Calculated properties

At the BLYP level, monoclinic nickel diphosphide (space group C2/c, monoclinic) shows an a-axis lattice constant of 6.815 Å, a unit cell dimension b of 5.667 Å, a c of 5.707 Å and a β of 118.66 deg. In the lab, it shows a = 6.374, b = 5.616, c = 5.629 Å (single crystal, 100 K, single-crystal X-ray diffraction, on the paper's own axes).
According to LDA, B27 titanium monosilicide has a ΔH_f of -0.85 eV per atom. In the lab, it shows a formation enthalpy of -143 kJ/mol, or -0.741 eV/atom (mass spectrometry).